DFT results

CoSr2O3Cl (P4/nmm), AFM stacking of FM (100) layers; HSE06; magnetic moment per atom 0.00 μ_B/atom
Pd3Co (P4/nmm); PBEsol+SOC; magnetic moment per atom 0.59 μ_B/atom [lab value: Pd3Co (alloy, Fm-3m): saturation moment per atom 0.85 μB (magnetic induction)]
PdCo (R-3m), pressure: 9 GPa; SCAN; magnetic moment per atom 1.12 μ_B/atom [lab value: PdCo (Fm-3m) at ambient pressure: saturation moment per atom 1.16 μB (extrapolated to 0 K and infinite field, magnetic induction)]
Pt3Fe4Mn (Pmm2); HSEsol (remark: not the ground state; doubtful: this method may have relaxed the cell to another structure than the given one); magnetic moment per atom 2.30 μ_B/atom
In3Au3Co3Cu (P3m1); r2SCAN; magnetic moment per atom 0.43 μ_B/atom
calcite-type FeBO3 (R-3c), +2% uniaxial strain along [0001]; r2SCAN; magnetic moment per atom 0.00 μ_B/atom
Ni9Co2As (P4/mmm); r2SCAN; magnetic moment per atom 0.77 μ_B/atom
CrCo (Pm-3m), on the lattice of CrAl; HSE06; magnetic moment per atom 0.93 μ_B/atom
LiNbO3-type MnTiO3, pressure: 7.5 GPa; HSE06; magnetic moment per atom 0.00 μ_B/atom
Al3Mn4Hf2 (P-3m1), AFM stacking of FM (11-20) layers; MS-B86bl; magnetic moment per atom 0.00 μ_B/atom
VHfO4 (P-421m); HSEsol; magnetic moment per atom 0.17 μ_B/atom
FeTaTe2 (P3m1), magnetic configuration: parallel; r2SCAN+D3(BJ); magnetic moment per atom 0.24 μ_B/atom
Ni5Cu2Au2 (Immm); BEEF-vdW; magnetic moment per atom 0.19 μ_B/atom
VBiCl6 (R-3); LDA+U; magnetic moment per atom 0.25 μ_B/atom
Pd6CoFe (P4/mmm), pressure: 5 GPa; PBEsol; magnetic moment per atom 0.89 μ_B/atom
NiCo3Hf2Si4 (P-4m2); vdW-DF-cx; magnetic moment per atom 0.03 μ_B/atom
CrAsSe (Pca21), 90° spin-spiral state; HSE06; magnetic moment per atom 0.00 μ_B/atom
GaFeMo2N (P4/mmm), constrained to the Cr2FeGaN lattice; HSE06; magnetic moment per atom 0.27 μ_B/atom
Ni6FeGe (P4/mmm); SCAN; magnetic moment per atom 0.79 μ_B/atom
FeV2Si2 (P4/mbm); PBEsol+SOC; magnetic moment per atom 0.29 μ_B/atom
Ni4Pt (I4/m); LDA; magnetic moment per atom 0.56 μ_B/atom
CoAu5 (Cmmm), AFM stacking of FM (010) layers; PBEsol; magnetic moment per atom 0.00 μ_B/atom
Pt3Co7Fe2 (Cm), -3% equibiaxial strain in (001), other strain components zero; PBEsol; magnetic moment per atom 1.44 μ_B/atom
GaCoMn2 (P4/mmm); MS-B86bl; magnetic moment per atom 2.03 μ_B/atom [lab value: GaCoMn2 (F-43m): saturation moment per atom 0.495 μB (polycrystal, 5 K, SQUID)]
Fe3Ni5 (P4/mmm); LDA; magnetic moment per atom 1.34 μ_B/atom
CdCuO2 (I-42d); PBEsol; magnetic moment per atom 0.23 μ_B/atom
VAu6Ni (P4/mmm); r2SCAN; magnetic moment per atom 0.00 μ_B/atom
Al3FeRu4 (P4/mmm); rev-vdW-DF2; magnetic moment per atom 0.00 μ_B/atom
CoAgRu (P3m1); r2SCAN; magnetic moment per atom 0.59 μ_B/atom
Ni4CoFe3 (P4/mmm); SCAN; magnetic moment per atom 1.61 μ_B/atom
VMoHfTe6 (P3m1); rev-vdW-DF2; magnetic moment per atom 0.14 μ_B/atom
FePt2Ni (P4/mmm), +6.75% shear strain between [110] and [001]; HSE06 (remark: doubtful: the cells may be in different spin or electronic states, so their differences needn't come from the stated change); magnetic moment per atom 1.36 μ_B/atom